DFT results

| crystal | symmetry | case | experimental value | method | remark | result |
|---|---|---|---|---|---|---|
| Hf$_{2}$Na$_{2}$O$_{5}$ | C2/m | - | - | MACE-MPA-0 (machine-learned potential) | - | energy of formation -2.95 eV per atom |
| Cl$_{6}$K$_{2}$RbSc | R$\bar{3}$ | uniaxially strained by +1% along [11$\bar{2}$0] | - | DFT-LDA | - | energy relative to the unstrained cell 0.157 meV/atom; uniaxial stress, positive in tension 0.171 GPa |
| PtTa$_{2}$ | I4/mcm | - | - | PET-OMat-S (machine-learned potential) | - | volume 17.7 Å³ per atom |
| TiPt2Se5Te | Cm | - | - | rVV10 | without LO-TO splitting | top optical phonon 285 cm⁻¹ |
| Au$_{2}$BaP$_{2}$Sr | P$\bar{3}$m1 | - | - | vdW-DF2 | - | shear modulus (Hill average) 27.61 GPa; Young's modulus (Hill average) 70.00 GPa; elastic constant C11 103.1 GPa; elastic constant C12 41.05 GPa; elastic constant C13 23.48 GPa; elastic constant C33 78.65 GPa |
| MgS$_{3}$Se$_{3}$Zn$_{5}$ | P3m1 | - | - | r²SCAN | - | mean electron mass 0.18 electron masses |
| Cd$_{3}$S$_{2}$Se$_{4}$Zn$_{3}$ | P3m1 | uniaxially strained by +0.8% along [1$\bar{1}$00] | - | M06-SX | - | computed smallest direct gap 1.862 eV |
| Cl$_{3}$CsLi$_{2}$ | Immm | using the Li$_{2}$TlCl$_{3}$ cell parameters | - | HSE06+BSE | - | binding energy of the lowest direct exciton 0.861 eV; energy of the lowest bright exciton 6.148 eV; refractive index at 589 nm with excitons 1.760 |
| AuPd$_{4}$ | Immm | under biaxial strain of +1.5% in the (010) plane, other dimensions fixed | - | r²SCAN | - | density of states within about 0.2 eV of the Fermi level 1.775 states/eV per atom; energy relative to the unstrained cell 7.629 meV/atom; mean in-plane stress, positive in tension 4.929 GPa |
| CdIn$_{2}$O$_{6}$Si | R$\bar{3}$ | - | - | AM05 | - | volume 11.5 Å³ per atom |
| PtAu | P4/nmm | 2 + 2 superlattice | - | DFT-LDA | - | volume 15.6 Å³ per atom |
| Ge$_{5}$Sb$_{3}$ | Pm$\bar{3}$m | - | - | vdW-DF | - | volume 26.1 Å³ per atom |
| GeMgP$_{2}$ | P$\bar{4}$m2 | uniaxially strained by -1.5% along [100] | - | HSE03 | - | volume 21.7 Å³ per atom |
| ordered GaP$_{0.75}$As$_{0.25}$ | P3m1 | -0.5% (11$\bar{2}$0) biaxial strain | GaP0.75As0.25 (alloy, F-43m): band gap = 2.12 eV (300 K, indirect, single-crystal epitaxial film, optical measurement) | HISS | - | computed band gap 2.12 eV |
| BaPdGe3 | I4mm | at 0.5 GPa | - | r²SCAN-L | - | volume 22.0 Å³ per atom |
| AlCo$_{2}$Ta | Fm$\bar{3}$m | -0.75% (001) biaxial strain | - | HSE | - | computed band gap 0.00 eV |
| F | R$\bar{3}$m | - | - | rVV10 | without LO-TO splitting | top optical phonon 905 cm⁻¹ |
| chalcopyrite GeSb$_{2}$Zn | - | - | - | DFT-LDA | - | elastic constant C44 39.10 GPa; Poisson's ratio (Hill average) 0.265; longitudinal speed of sound in a polycrystal 4.083 km/s; transverse speed of sound in a polycrystal 2.310 km/s; elastic Debye temperature 254.0 K |
| F$_{6}$SnTi | Fm$\bar{3}$m | - | - | r²SCAN | - | energy of formation -3.18 eV per atom |
| Mg6SO3Se2 | P1 | - | - | SevenNet-l3i5 (machine-learned potential) | - | bulk modulus 63 GPa |
| Zr3SSe5 | P3m1 | +2% biaxial strain in the (0001) plane | - | r²SCAN+D3(BJ) | - | energy relative to the unstrained cell 8.666 meV/atom; mean in-plane stress, positive in tension 2.676 GPa |
| Al$_{3}$Cu | C2/m | - | - | DFT-LDA | - | density of states within about 0.2 eV of the Fermi level 0.348 states/eV per atom; mean Fermi velocity 11.09 10⁵ m/s |
| Cu3Au-type HfPt$_{3}$ | - | - | HfPt3 (P63/mmc): volume = 15.83 Å³/atom (diffraction) | HSE | - | volume 16.0 Å³ per atom |
| BiCa$_{2}$P$_{2}$Pb$_{2}$SbSr$_{2}$ | Cm | - | - | HSE | - | density 5.392 g/cm³; mean distance to the nearest neighbour 2.913 Å; lattice constant a 17.15 Å; lattice constant b 4.511 Å; lattice constant c 8.459 Å; β of the conventional cell 90.05 ° |
| LuBrI2 | P21/m | -1.5% biaxial strain in the (010) plane | - | r²SCAN0 | - | computed smallest direct gap 4.503 eV |
| Mn3Si | Fm-3m | - | - | PBEsol+DMFT | - | largest lasting moment of a d shell in the paramagnet 2.223 μB; largest instantaneous moment of a d shell 2.699 μB |
| AlLa$_{3}$S$_{6}$ | P3m1 | - | - | SCAN0 | - | volume 24.6 Å³ per atom |
| Ga2AlP2As | Cm | - | - | TASK | doubtful | mean electron mass 0.35 electron masses |
| Br$_{6}$SrTi | R$\bar{3}$m | - | - | r²SCAN | - | density 3.103 g/cm³; mean distance to the nearest neighbour 2.591 Å; lattice constant a 12.34 Å; lattice constant c 7.490 Å; mean distance from the Br site to its first shell of neighbours 2.522 Å |
| Al$_{2}$GaSb$_{3}$ | I$\bar{4}$m2 | under 1 GPa pressure | - | evGW@r²SCAN | doubtful: the pseudopotential, basis or grid may have caused an error | computed band gap 1.56 eV |
| alpha-GaTe | - | uniaxially strained by +4.5% along [010] | unstrained GaTe (monoclinic, C2/m): highest zone-centre phonon = 283.8 cm⁻¹ (angle-resolved polarized Raman) | PET-OMat-S+D3(BJ) (machine-learned potential) | without LO-TO splitting | top optical phonon 273 cm⁻¹ |
| ordered Zr$_{0.75}$Ti$_{0.25}$O$_{2}$ | P$\bar{4}$3m | -1.6% (001) biaxial strain | - | HSE06+BSE | - | binding energy of the lowest direct exciton 0.605 eV; energy of the lowest bright exciton 4.661 eV; refractive index at 589 nm with excitons 2.358 |